DFT results

Compound, Symmetry, Case, Functional, V/N [Å³/atom], experiment
ordered In1.5Al0.5P, No. 72, -, r2SCAN, 23.8, -
InAl4N2P3, No. 160, -, HSE06, 17.2, -
Sr2AsCl, No. 166, "(0001) biaxial strain, ε = +3%", r2SCAN, 32.2, -
TiC, No. 187, -, r2SCAN, 10.8, TiC (Fm-3m): volume = 10.13 Å³/atom (diffraction)
Y3GeTeSe, No. 5, -, r2SCAN+SOC, 26.4, -
ordered Mg0.5Hg0.5S0.25Se0.25Te0.5, No. 35, -, LDA, 28.7, -
Ti4Zr3VGe4, No. 121, -, PET-MAD-S 1.6 (machine-learned potential), 17.7, -
rock salt BiSe, -, -, LDA, 27.1, volume = 26.87 Å³/atom (diffraction)
ordered Ba0.25Ca0.75ZnGe, No. 12, -, r2SCAN, 23.2, -
SnS2, No. 122, -, PBEsol, 27.7, -
CaNiC2, No. 38, -, LDA, 11.8, -
AlB2N3, No. 119, "(001) biaxial strain, ε = -0.5%", PBEsol, 7.2, -
CuCdAlS3, No. 8, "(001) biaxial strain, ε = +1%", PBEsol, 20.2, -
Cu3Al, R-3m, -, mBEEF, 12.3, -
LiInSn2O6, No. 146, -, r2SCAN, 11.7, -
SrGa2Si2, No. 164, -, PBEsol, 21.9, -